Formula; Symmetry; Functional; Remark; Result; experiment
OsZr3Ca8O16; C2/m; r2SCAN meta-GGA; the magnetic order is undecided; "maximum local magnetic moment 0.99 μ_B; net magnetization 0.06 T; lowest energy among non-FM spin configurations, referenced to FM -1 meV per magnetic atom"; -
Mn2CoAl; F-43m; r2SCAN meta-GGA; -; "maximum local magnetic moment 3.37 μ_B; net magnetization 0.46 T; magnitude of the spin polarization at the Fermi level 71 %; lowest energy among non-FM spin configurations, referenced to FM -109 meV per magnetic atom"; saturation moment per atom 0.5 μB (polycrystal, 5 K, SQUID magnetometry)
Ni4SrO8; R-3m; r²SCANh; -; "maximum local magnetic moment 1.69 μ_B; net magnetization 0.00 T; lowest energy among non-FM spin configurations, referenced to FM -4 meV per magnetic atom"; -
MnCd2MgTe4; Pmm2; r2SCAN meta-GGA; -; "maximum local magnetic moment 4.40 μ_B; net magnetization 0.00 T; lowest energy among non-FM spin configurations, referenced to FM -25 meV per magnetic atom"; -
alpha-potassium gadolinium tungstate; -; r²SCAN+U; the magnetic order is undecided; "maximum local magnetic moment 6.87 μ_B; net magnetization 0.00 T; lowest energy among non-FM spin configurations, referenced to FM 0.0 meV per magnetic atom"; -
Mn3Cu2O8; C2/m; r²SCAN+U; -; "maximum local magnetic moment 2.62 μ_B; net magnetization 0.00 T; lowest energy among non-FM spin configurations, referenced to FM -35 meV per magnetic atom"; -
Bi3CeSe6; P2_1/m; r²SCAN+rVV10; the magnetic order is undecided; "maximum local magnetic moment 1.00 μ_B; net magnetization 0.00 T"; -
ReCrBaO6; P312; r²SCAN+U; -; "maximum local magnetic moment 2.38 μ_B; net magnetization 0.00 T; lowest energy among non-FM spin configurations, referenced to FM -4 meV per magnetic atom"; -
Sc3Fe8Al; P3m1; r2SCAN meta-GGA; -; "maximum local magnetic moment 2.54 μ_B; net magnetization 0.00 T; magnitude of the spin polarization at the Fermi level 0.00 %; lowest energy among non-FM spin configurations, referenced to FM -5 meV per magnetic atom"; -
CoAuTe4; P2/m; r2SCAN meta-GGA; the magnetic order is undecided; "maximum local magnetic moment 0.19 μ_B; net magnetization 0.01 T; magnitude of the spin polarization at the Fermi level 43 %; lowest energy among non-FM spin configurations, referenced to FM 1 meV per magnetic atom"; -
NpBaO4; Pbcm; r2SCAN meta-GGA; -; "maximum local magnetic moment 0.91 μ_B; net magnetization 0.00 T; lowest energy among non-FM spin configurations, referenced to FM -5 meV per magnetic atom"; -
B2 MnZn; Pm-3m; r2SCAN meta-GGA; -; "maximum local magnetic moment 3.83 μ_B; net magnetization 0.00 T; magnitude of the spin polarization at the Fermi level 0.00 %; lowest energy among non-FM spin configurations, referenced to FM -25 meV per magnetic atom"; Mn0.50Zn0.50 (alloy, β1, CsCl type, Pm-3m): ordered moment 3.4 μB (for Mn, canted, total Mn moment, neutron diffraction)
Cr2NdSi2C; P4/mmm; r2SCAN meta-GGA; 4f moments left out; "maximum local magnetic moment 1.47 μ_B; net magnetization 0.00 T; magnitude of the spin polarization at the Fermi level 0.00 %; lowest energy among non-FM spin configurations, referenced to FM -14 meV per magnetic atom"; saturation moment per atom 0.31 μB (CeMg2Si2 type, 2 K, polycrystal average, not easy-axis value, magnetization)
Mo8WY7F48; R-3; r²SCAN+U; the magnetic order is undecided; "maximum local magnetic moment 1.76 μ_B; net magnetization 0.23 T; lowest energy among non-FM spin configurations, referenced to FM -7 meV per magnetic atom"; -
Nb8In7MgF48; R-3; GGA-PBEsol; the magnetic order is undecided; "maximum local magnetic moment 0.08 μ_B; net magnetization 0.01 T; magnitude of the spin polarization at the Fermi level 97 %"; -
Ta7AgLi8O24; P1; r2SCAN meta-GGA; the magnetic order is undecided; "maximum local magnetic moment 0.56 μ_B; net magnetization 0.06 T; lowest energy among non-FM spin configurations, referenced to FM 0.0 meV per magnetic atom"; -